First-principles data

According to PBE+U, Ni2InCrO5 (space group No. 63) has an atomic volume of 12.4 A^3/atom.
According to LDA, Re3S4Cl (space group No. 2) (+1.5% isotropic strain within the (001) plane) has an electron effective mass of 1.15 m0.
At the PBEsol level, cubic PbTiO3 (space group No. 221) shows a ΔH_f of -2.40 eV/atom. In experiments on PbTiO3 (P4mm), the formation enthalpy is -1191 kJ/mol (single crystal, 298 K, Knudsen effusion mass spectrometry with DSC heat capacities).
According to WC, Ru3Co5 (space group No. 25) has a magnetic moment per atom of 0.73 μB per atom.
At the r2SCAN level, ordered Mg0.5Zn0.5O (space group No. 156) (-2% isotropic strain within the (10-10) plane) shows a calculated electronic band gap of 3.10 eV. As measured, Mg0.5Zn0.5O (alloy) has a band gap of 4.5 eV (film).
According to SevenNet-0 (machine-learned potential), InAlO3 (space group No. 161) (+1.5% isotropic strain within the (0001) plane) has a lowest optical-branch frequency at the BZ center (negative for an imaginary mode) of 133.6 1/cm.
According to r2SCAN, In3GaAl2N6 (space group No. 8) has a directionally averaged hole effective mass (harmonic mean) of 0.424 m0.
At the PET-MAD-S 1.6 (machine-learned potential) level, InGaAl4N6 (space group No. 8) shows a ΔH_f of -1.19 eV/atom.
At the PET-MAD-S 1.6 (machine-learned potential) level, ordered PbS0.5Se0.5 (space group No. 74) shows a G_H of 24.62 GPa, a modulus of elasticity (Hill average) of 63.76 GPa, a max. Γ phonon freq. (computed cell) of 200.0 1/cm, an energy difference ΔE with respect to the R-3m ordered configuration of 3.560 meV per atom, a Poisson's ratio ν_H in the Hill approximation of 0.295 and a polycrystalline longitudinal sound velocity of 3.305 km/s.
According to PBEsol, Ga2AlP2As (space group No. 156) (pressure: 2 GPa) has an atomic volume of 20.5 A^3/atom.
At the PBE level, 2H delafossite CuAlO2 shows a unit-cell parameter a of 2.882 angstrom, a lattice parameter c of 11.39 angstrom, a density ρ of 4.964 g cm⁻³, an avg. NN distance r_NN of 1.891 angstrom, a shortest Al nearest-neighbour distance of 1.926 angstrom and a maximum first-shell Al–neighbour separation r_max of 1.926 angstrom. In experiments on it, a = 2.863, c = 11.314 Å (delafossite, 2H). In experiments on CuAlO2 (delafossite, R-3m), the density is 5.06 g/cm³.
According to PBEsol, Fe2CoAu (space group No. 123) (remark: doubtful: it includes the strain energy of another functional's geometry) has a ΔH_f of 0.15 eV/atom.
At the MACE-MPA-0 (machine-learned potential) level, LaScTa2O8 (space group Cm) (-2% uniaxial strain along [100]) shows an atomic volume of 13.7 A^3/atom.
At the Stillinger-Weber (force field) level, wurtzite CdSe (uniaxial ε_[11-20] = +3%, ε_⊥ = 0) shows a strain energy of 7.248 meV per atom and a stress along the uniaxial loading direction (positive for tension) of 2.741 GPa.
According to PBEsol, hcp Cd (space group P63/mmc) (at 6 GPa) has a unit-cell parameter a of 2.913 angstrom, a lattice parameter c of 5.248 angstrom, a density ρ of 9.679 g cm⁻³, an avg. NN distance r_NN of 2.913 angstrom, a shortest Cd nearest-neighbour distance of 2.913 angstrom and a maximum first-shell Cd–neighbour separation r_max of 3.117 angstrom. In experiments on Cd (P63/mmc) at ambient pressure, a = 2.979, c = 5.618 Å and the density is 8660 kg/m³ (293 K).
At the EAM (force field) level, Ta2MoCo9 (space group No. 160) (+1.6% isotropic strain within the (0001) plane) shows an atomic volume of 12.4 A^3/atom.
According to PW91, a sheet of In3AlGa2Se6 (+1.2% biaxial strain in its plane) has a calculated electronic band gap of 1.57 eV.
According to PBE, In2GaAl2P5 (space group Cm) (-1% biaxial strain in the (010) plane) has an atomic volume of 22.6 A^3/atom.
According to AM05, cubic CsPbBr3 (biaxially strained by +2% in the (111) plane, cell otherwise fixed) (remark: doubtful) has a strain energy of 3.905 meV per atom.
According to PBE, In2Al2S5O (space group No. 5) (uniaxially strained by +2% along [100]) has an electron effective mass of 0.14 m0.
According to MACE-MPA-0 (machine-learned potential), WC (space group P63mc) (+3.6% biaxial strain in the (0001) plane) has an atomic volume of 12.5 A^3/atom. Experimentally, unstrained WC (P-6m2) has a volume of 10.38 Å³/atom (300 K, diffraction).
At the WC level, Pb3ZrTi2O9 (space group Pmm2) shows a calculated direct band gap of 2.272 eV.
According to LDA, ZrWO5 (space group No. 107) (pressure: 7.5 GPa) has a unit-cell parameter a of 5.262 angstrom, a lattice parameter c of 9.180 angstrom, a density ρ of 4.640 g cm⁻³, an avg. NN distance r_NN of 1.837 angstrom, a shortest Zr nearest-neighbour distance of 1.943 angstrom and a maximum first-shell Zr–neighbour separation r_max of 1.982 angstrom.
According to PET-OMat-S (machine-learned potential), WAl2 (space group No. 225) (remark: without LO-TO splitting) has a highest phonon wavenumber at q = 0 (without LO–TO splitting) of 265 1/cm.